Compound, Space group, System, Theory, Remark, Result, lab value
SrCaNi4F12, #12, +2% biaxial strain in the (001) plane, PBEsol+U, -, largest local magnetic moment (spin contribution) 1.799 μ_B, -
TiVO4, #26, -, HSE, -, largest local magnetic moment (spin contribution) 0.833 μ_B, -
MnGaNO, #29, on the lattice of ZnGaNO, HSE, -, largest local magnetic moment (spin contribution) 4.489 μ_B; median of the energy distribution of optical transitions 9.243 eV, -
Heusler FeCo2Ge, Fm-3m, -3% biaxial strain in the (110) plane, PBEsol+SOC, -, largest local magnetic moment (spin contribution) 2.719 μ_B; highest atom-resolved orbital moment mL in absolute value 0.070 μ_B, -
Ca2MnSbO6, C2/m, -, vdW-DF-cx+U, not the ground state, largest local magnetic moment (spin contribution) 3.823 μ_B, -
Cs2MoF6, P-3m1, -, HSE, -, largest local magnetic moment (spin contribution) 1.717 μ_B, -
UAu2, Cmmm, +3% biaxial strain in the (001) plane, HSE, doubtful: the result may have an error that comes from the set-up or the analysis, largest local magnetic moment (spin contribution) 2.535 μ_B, "unstrained UAu2 (P6/mmm): ordered moment = 1 μB (for U, 2 K, magnetometry and neutron diffraction)"
KNiRhCl6, P-31m, -, rev-vdW-DF2, -, largest local magnetic moment (spin contribution) 1.249 μ_B, -
mercury chromite, #141, -, HLE17, -, largest local magnetic moment (spin contribution) 3.026 μ_B, "HgCr2O4 (Fd-3m): ordered moment = 1.74 μB (for Cr, assuming a single magnetic phase, at a low temperature, by neutron diffraction, on a polycrystal)"
SrFeBi2O6, R3, +3% uniaxial strain along [0001], GGA-PBEsol, -, "largest local magnetic moment (spin contribution) 3.763 μ_B; E_strained − E_unstrained 2.925 meV per atom; σ (uniaxial, tension positive) 2.363 GPa", -
Rh2Co, #8, spins parallel, LDA, -, largest local magnetic moment (spin contribution) 1.629 μ_B, -
Ba2ScFeO6, P4/mmm, spins 120° spiral, GGA-PBEsol, -, largest local magnetic moment (spin contribution) 2.354 μ_B, -
NpGa6, #123, -, LDA, "doubtful: differences from other cells or methods may come from unequal k-meshes, smearings or other settings", largest local magnetic moment (spin contribution) 4.741 μ_B, -
CuMn2Se4, #227, spins parallel, WC, -, largest local magnetic moment (spin contribution) 2.604 μ_B, -
CsReF6, R-3, -, rMGGAC, -, largest local magnetic moment (spin contribution) 1.609 μ_B, -
C12H14MnN4O14, #2, at 1 GPa, HSE, -, largest local magnetic moment (spin contribution) 4.160 μ_B, -